1. ordered Sn0.75Si0.25S2, Bi replacing Sn (Bi_Sn) (site 2 of 2) in a sheet, sublattice concentration 1/6: GGA-PBEsol lattice parameter a 6.181 Å, lattice parameter b 7.172 Å, thickness t measured between outermost atomic centres 3.092 Å, average distance from the dopant site to its 6 nearest neighbors 2.703 Å, areal strain based on area per atom 1.404 %
2. InS, freestanding sheet: DFT-LDA valence band maximum below the vacuum level 5.80 eV
3. Ca2SeTe [R-3m], (11-20) surface, 4.4 Å film: DFT-LDA surface formation energy 0.76 J m⁻²
4. rock-salt InP (001) surface [Fm-3m, no. 225], 16.4 Å thick film: r²SCAN near-Fermi-level density of states (DOS, window half-width ≈ 0.2 eV) 0.515 states/eV per atom
5. WNbS2Se2 [P-6m2, no. 187], neutral antisite S on the Se sublattice (S_Se), 24 atoms per supercell, pure elements as reference: r2SCAN+rVV10 (remark: doubtful: it includes the strain energy of another functional's geometry) defect formation energy -0.58 eV
6. Cu2Ni [Immm, no. 71], neutral Cu vacancy defect (Vac_Cu), 27-atom supercell: r²SCAN near-Fermi-level density of states (DOS, window half-width ≈ 0.4 eV) 0.850 states/eV per atom
7. NbW2MoSe8 [Pmm2], neutral Mo-on-W antisite (site 1 of 2), 24-atom cell, from the pure elements: DFT-LDA (remark: doubtful: it includes the strain energy of another functional's geometry) defect formation energy -0.38 eV
8. CrB, (001) slab, around 9 Å in thickness: r²SCAN (remark: doubtful) net magnetic moment μ 0.25 μ_B/atom
9. ordered Si2.5Ge0.5C2 [Cm, no. 8], neutral C vacancy defect (Vac_C) (site 1 of 4), 30-atom supercell: vdW-DF2 near-Fermi-level density of states (DOS, window half-width ≈ 0.4 eV) 0.116 states/eV per atom
10. InAgCs2Cl6 double perovskite: GGA-PBE calculated largest eigenvalue gap in the neighborhood of the Fermi level 0.882 eV, calculated energy of the lowest unoccupied state relative to the highest occupied state 0.882 eV
11. PtSTe [P-3m1, no. 164], Sb replacing Te (Sb_Te), sublattice concentration 1/8: RPBE near-Fermi-level density of states (DOS, window half-width ≈ 0.4 eV) 0.429 states/eV per atom
12. hexagonal GaTe [P63/mmc, no. 194]: PBE+D3(BJ) mean atomic volume 30.0 Å³ per atom; vs measured: GaTe (C2/m): volume 29.94 Å³/atom (diffraction)
13. SnSrP, (100) slab, roughly 9 angstroms thick, using the ordered phase's crystallographic axes: GGA-PBE near-Fermi-level density of states (DOS, window half-width ≈ 0.2 eV) 0.355 states/eV per atom
14. W2As3 [C2/m], neutral W vacancy (8-fold site), 30-atom cell, As-rich: GGA-PBEsol defect formation energy 1.51 eV
15. KNa3Te2O6 [P-3]: MACE-MPA-0 (machine-learned potential) highest Γ-point phonon frequency of the simulation cell 704.9 cm⁻¹
16. omega-Zr [P6/mmm], (0001) surface, 14.7 Å film: GGA-PBE near-Fermi-level density of states (DOS, window half-width ≈ 0.2 eV) 1.137 states/eV per atom